DFT results

As measured, IrNb3 (Pm-3n) has a Debye temperature of 377 K (A15). At the r²SCAN+rVV10 level, A15 IrNb3 shows a P-wave velocity of 5.81 km s⁻¹, a shear wave velocity of 3.13 km s⁻¹ and a θ_Debye of 402 K.
At the optB86b-vdW level, L12 ZrRh3 [Pm-3m] shows a modulus of elasticity in shear (isotropic) of 119 GPa, an aggregate Young's modulus of 305 GPa, a Poisson's ratio (polycrystalline average) of 0.277, an elastic modulus C11 of 339 GPa, an elastic modulus C12 of 172 GPa and an elastic modulus C13 of 172 GPa.
Measurements on Ba (Im-3m) find a C44 of 9.5 GPa (single crystal). According to r²SCANh, bcc Ba has an elastic modulus C33 of 12.4 GPa, an elastic modulus C44 of 9.4 GPa and an elastic modulus C66 of 9.4 GPa.
As measured, VN (Fm-3m) has a band gap of 0 eV (NaCl type, a metal, no gap). At the B3LYP level, rock-salt VN [Fm-3m] shows a computed Eg of 1.7 eV.
At the PBEsol level, monoclinic Zn2MoO7Te [No. 4] shows a formation energy from the elements of -1.6 eV per atom.
Experimentally, WOCl4 (I4) has a formation enthalpy of -671 kJ/mol (298 K). At the r2SCAN level, tetragonal WOCl4 [No. 79] shows a formation energy from the elements of -1.4 eV per atom.
Measurements on Ba2GaSe4 (P21/c) find a band gap of 1.63 eV (UV/vis/NIR diffuse reflectance). At the r²SCAN+D4 level, Ba2GaSe4 [P21/c] shows a computed Eg of 1.3 eV.
Measurements on CuSr2O2Cl2 (I4/mmm) find a = 3.975, c = 15.618 Å (diffraction). At the revPBE+D3 level, tetragonal CuSr2O2Cl2 [No. 139] shows a lattice parameter a of 3.966 angstrom and a unit-cell parameter c of 15.565 angstrom.
At the MACE-MPA-0 (a learned potential that was trained on PBE), at its own relaxed structure and not DFT's level, LaIr3 [R-3m] shows an average volume per atom of 19 Å³ per atom.
At the LDA level, Na2Ti3O7 [P21/m] (remark: the highest of several in any direction) shows a zone-center LO phonon frequency of 958 cm⁻¹.
According to r2SCAN, tetragonal LuLiF4 [No. 88] has an average volume per atom of 12 Å³ per atom.
At the BEEF-vdW level, monoclinic Mn2Al3Si3O14H3 [No. 11] shows a computed Eg of 2.7 eV.